DFT results

When cubic Pb₂SrIrO₆ [Fm3̄m] is calculated with DFT (r2SCAN) (remark: doubtful: it includes the strain energy of another functional's geometry), the ΔE_f is -1.33 eV per atom.
When trigonal ordered Cd₀.₈₇₅Zn₀.₁₂₅Se [P3m1] is calculated with Stillinger-Weber (force field), the average volume per atom is 27.0 Å3/atom.
We ran non-SCC DFTB+LJ (tight binding) on a sheet of MoS2 (+1% uniaxial strain along a shortest lattice vector, other dimensions held) (remark: without LO-TO splitting) and found that its highest-frequency Γ mode without LO–TO splitting is 723 cm⁻¹.
We ran Buckingham (force field) on titanium dioxide-II [Pbcn] (-0.5% (010) biaxial strain) and found that its strain energy is 0.574 meV per atom and its mean in-plane stress σ_∥ (positive = tensile) is -1.863 GPa.
When orthorhombic yttrium metaborate (YB₃O₆) [Ibam] (+1.2% (100) biaxial strain) is calculated with DFT-PBEsol, the calculated minimum direct energy gap is 5.217 eV.
When trigonal Zn₃SeTe₂ [P3m1] (-1% (0001) biaxial strain) is calculated with HSE06@PBE, the calculated energy gap is 1.46 eV.
When trigonal HfTeSe [P3̄m1] ([11̄00]–[112̄0] shear strain: +2.25%) is calculated with PBE+D3(BJ), the ⟨d_NN⟩ is 2.760 Å, the shortest Se–neighbor distance in the first coordination shell is 2.669 Å and the distance from selenium to the furthest atom in its first coordination sphere is 2.695 Å.
Measurements on unstrained SiC (3C, F-43m) find a smallest direct gap of 6.0 eV (298 K). When 2H-SiC [P63mc] (-1% biaxial strain in the (0001) plane) is calculated with GFN1-xTB (tight binding), the calculated minimum direct energy gap is 4.165 eV.
We ran vdW-DF2 on orthorhombic palladium (Pd) [Cmcm] and found that its N(E) within ~0.2 eV of E_F is 1.869 states/eV per atom, its average v_F is 2.777 10⁵ m/s and its energy relative to the I4/mmm phase is 88.66 meV per atom.
When CoAu3AgCd3 [P4mm] is calculated with DFT-PBE, the average volume per atom is 18.2 Å3/atom.
We ran r²SCAN+rVV10 on tetragonal BaLaAlO₄ [I4mm] and found that its average volume per atom is 13.4 Å3/atom.
When orthorhombic MnFe₂Pt₄Ni₅ [Pmmm] (uniaxially strained by -1% along [100]) is calculated with DFT-PBEsol, the net magnetic moment μ is 1.19 μB/atom.
Experimentally, ZrS2 (P-3m1) has a formation enthalpy of -573 kJ/mol (powder, assessed value from the OECD NEA thermochemical review). We ran DFT-PBEsol on ZrS2 [Fm-3m] and found that its ΔE_f is -1.36 eV per atom.
We ran MACE-MPA-0 (machine-learned potential) on monoclinic ordered ZnS₀.₈Se₀.₂ [Cm] and found that its minimum optical phonon frequency ω_min at the Γ point (imaginary modes negative) is 68.06 cm⁻¹.
When trigonal ordered Ta₀.₅Nb₀.₅SiC₂ [P3m1] (P3m1 ordered phase, 20% dissimilar pairs) is calculated with DFT (r2SCAN), the N(E) within ~0.4 eV of E_F is 0.257 states/eV per atom.
We ran DFT (r2SCAN) on a two-dimensional crystal of copper tungsten sulfide (Cu₂WS₄) (biaxially strained in plane by +4%) and found that its ⟨d_NN⟩ is 2.269 Å, its thickness t measured between outermost atomic centres is 2.494 Å, its shortest W–neighbor distance in the first coordination shell is 2.234 Å and its distance from tungsten to the furthest atom in its first coordination sphere is 2.234 Å.